DFT results

formula & symmetry & case & theory & remark & result & measured \\
\hline
InAl2P3 & I-4m2 & +3% uniaxial strain along [001] & DFT (LDA) & - & calculated band gap 1.3 eV & - \\
NbPSe & Immm & - & DFT-PBEsol & - & density of states within about 0.2 eV of the Fermi energy 0.507 states/eV per atom & - \\
Cu$_2$SiO$_3$ & Cmc2$_1$ & (100) biaxial strain, ε = +0.8% & r2SCAN+D3(BJ) & - & volume 12 Å³ per atom & - \\
ordered Cd$_{0.75}$Hg$_{0.25}$S$_{0.5}$Se$_{0.5}$ & R3m & - & DFT (r2SCAN) & - & direction-averaged hole mass m$_h$ (harmonic mean) 0.205 m_0 & - \\
Pt$_5$Mn & P4/mmm & - & DFT (r2SCAN) & not the ground state; without LO-TO splitting & highest-frequency Γ mode without LO–TO splitting 241 cm⁻¹ & - \\
InNaSe$_2$ & I$\bar{4}$2d & - & DFT-PBEsol & - & lowest optical-branch frequency at the BZ center (negative for an imaginary mode) 46.54 cm⁻¹; average electronic part of the relative permittivity 5.453; long-wavelength index of refraction (isotropic average) 2.335 & - \\
Al5P3As2 & R3m & - & DFT (r2SCAN) & - & calculated band gap 1.7 eV & - \\
Sn$_4$Cu & Ccce & +2% uniaxial deformation along [010] & DFT (r2SCAN) & - & calculated band gap 0.0 eV & - \\
AgF3 & P6322 & - & WC & without LO-TO splitting & highest-frequency Γ mode without LO–TO splitting 486 cm⁻¹ & - \\
FrTl2NbSe3S & Cm & - & hybrid DFT (HSE06) & - & calculated band gap 2.7 eV & - \\
ZnCuSr$_2$ & R3m & - & DFT-PBEsol & - & Debye characteristic temperature from elastic data 162.4 K & - \\
NiRuMo$_2$ & P4/mmm & - & hybrid DFT (HSE06) & doubtful: it includes the strain energy of another functional's geometry & E$_{form}$ 0.0 eV per atom & - \\
cuprous sulfide (Cu$_2$S) & Pn$\bar{3}$m & - & r2SCAN0 & - & volume 20 Å³ per atom & Cu2S (P43212): volume 15.02 Å³/atom (diffraction) \\
CuCo$_4$Nb$_3$ & I4/mmm & - & DFT-PBEsol & - & lowest optical-branch frequency at the BZ center (negative for an imaginary mode) 115.5 cm⁻¹ & - \\
GaZnNiRu & F$\bar{4}$3m & - & hybrid DFT (HSE06) & - & C44 111.8 GPa; VRH Poisson's ratio 0.298; longitudinal sound velocity v$_l$ (polycrystalline) 5.668 km s⁻¹; speed of sound (shear waves, polycrystal) 3.040 km s⁻¹; Debye characteristic temperature from elastic data 433.7 K & - \\
Li$_2$NaH$_3$I$_2$ClBr$_3$ & P1 & - & DFT-PBEsol & - & density 2.967 g/cm3; average nearest-neighbour interatomic distance 1.977 angstrom; lattice constant a 7.322 angstrom; unit-cell edge length b 7.512 angstrom; lattice constant c 7.560 angstrom; mean interatomic distance between lithium and its 4 nearest neighbouring atoms 2.557 angstrom & - \\
KFrBr$_2$ & R$\bar{3}$m & - & LDA+SOC & - & E$_{form}$ -1.9 eV per atom & - \\
Zn$_2$SnMg$_2$Te$_5$ & Imm2 & - & TASK & - & electron effective mass 0.89 m_0 & - \\
AgPd$_5$ & P4/mmm & - & EAM (force field) & - & volume 15 Å³ per atom & - \\
MnGa2S4 & I-4 & +3% biaxial strain in the (001) plane, other dimensions held & rVV10+U & - & largest local spin magnetic moment μ$_{spin}$ 4.544 μ_B & - \\
SnPt2S6 & C2/m & - & RS-DDH+SOC & - & calculated band gap 1.8 eV & - \\
ordered ZnSn$_{0.5}$Si$_{0.5}$As$_2$ & I$\bar{4}$2m & - & MACE-MPA-0 (machine-learned potential) & - & E$_{form}$ -0.2 eV per atom & - \\
ordered Ba$_{0.25}$Sr$_{0.5}$Ca$_{0.25}$Te & P2/m & under biaxial strain of +1% in the (100) plane, other dimensions fixed & DFT (r2SCAN) & - & lowest optical-branch frequency at the BZ center (negative for an imaginary mode) 48.50 cm⁻¹; average electronic part of the relative permittivity 5.427; long-wavelength index of refraction (isotropic average) 2.330 & - \\
tetragonal perovskite strontium hafnate & - & (001) biaxial strain, ε = +1% & HSE06+BSE & - & binding energy E$_b$ of the lowest-energy direct exciton 0.557 eV; refractive index n at 589 nm with electron-hole interaction 2.125 & - \\
CdNi$_6$Ta & P4/mmm & same cell size and shape as TaNi$_6$In & DFT-PBEsol & - & density of states within about 0.2 eV of the Fermi energy 0.879 states/eV per atom & - \\
Mg5Se2STe2 & Cm & - & DFT-PBEsol & - & average electronic part of the relative permittivity 5.125; long-wavelength index of refraction (isotropic average) 2.264 & - \\
PdSr$_2$TeO$_6$ & C2/m & - & LC-ωPBE+SOC & - & calculated band gap 8.9 eV & - \\
PbHgAg$_2$S$_2$TeSe & P1 & - & hybrid DFT (HSE06) & - & E$_{form}$ -0.2 eV per atom & - \\
Sn$_2$AgYS$_4$ & P2/m & +1% uniaxial deformation along [001] & DFT (LDA) & - & calculated band gap 0.5 eV & - \\
Cd$_2$BeTe$_3$ & Cmc2$_1$ & - & hybrid DFT (HSE06) & - & calculated band gap 2.3 eV & - \\
orthorhombic Cs$_{3}$TaS$_{2}$Se$_{2}$ & Fmm2, #42 & - & TASK & - & calculated min. direct gap 3.650 eV & - \\
ZrSi$_5$N$_8$ & R$\bar{3}$m & - & AM05 & - & volume 9 Å³ per atom & - \\